First-principles data

With B3LYP, we obtain for AgGaSiO4 in I2_12_12_1, no. 24 (at p = 3 GPa) a calculated energy gap of 3.20 eV.
Calculations on Ba2ZrTiO6 in Pmm2, no. 25 with WC yield a calculated energy gap of 2.31 eV. When Ba2ZrTiO6 (alloy, Pm-3m) is measured, the band gap is 3.3 eV (diffuse reflectance).
With PBEsol, we obtain for a two-dimensional (2D) nanosheet of ZrSnSe4 (under an in-plane biaxial strain of -2.4%) a calculated energy gap of 0.00 eV.
With PBEsol, we obtain for Ag2CdTl in Pmm2, no. 25 ([100] axis strained uniaxially by -3%) a calculated energy gap of 0.00 eV.